r²SCAN run on NaCa₂N₆ in Immm finished: mean atomic volume = 13 Å³/atom
r²SCAN run on Pb2ZnWO6 in Fm-3m finished: mean atomic volume = 13 Å³/atom
PBE run on Li₂Pt in Fm-3m finished: mean atomic volume = 18 Å³/atom; vs expt.: Li2Pt (P6/mmm): volume = 13.46 Å³/atom (diffraction)
PBE run on CsCuO in I4/mmm finished: mean atomic volume = 26 Å³/atom; vs expt.: CsCuO (Ama2): volume = 25.60 Å³/atom (diffraction)
r²SCAN+rVV10 run on ordered Ba₀.₄Sr₀.₆O in I4/mmm finished: mean atomic volume = 19 Å³/atom
r²SCAN run on ArCsZnCl₃ in Cc finished: mean atomic volume = 32 Å³/atom
r²SCAN run on Fe7As in I4/mmm finished: mean atomic volume = 12 Å³/atom
HSE06 run on LiLaAg₂P₂ in P-3m1 finished: mean atomic volume = 19 Å³/atom
PBEsol run on Cs₃Pb₂F₁₁ in I4/mmm finished: mean atomic volume = 23 Å³/atom
r²SCAN+rVV10 run on CaBi₂Te₄ in R-3m finished: mean atomic volume = 34 Å³/atom
r²SCAN+rVV10 run on K₃Bi₂Br₉ in R32 finished: mean atomic volume = 40 Å³/atom
r²SCAN run on Co₅Al₃O₁₂ in Pc finished: mean atomic volume = 8 Å³/atom
r²SCAN run on W₃IrB₃ in Cmcm finished: mean atomic volume = 11 Å³/atom
r²SCAN run on TlTi₂F₇ in Cmmm finished: mean atomic volume = 14 Å³/atom
HSE06 run on TiVF₆ in Fm-3m finished: mean atomic volume = 15 Å³/atom
r²SCAN+U run on CsCr₂F₅ in C2/m finished: mean atomic volume = 17 Å³/atom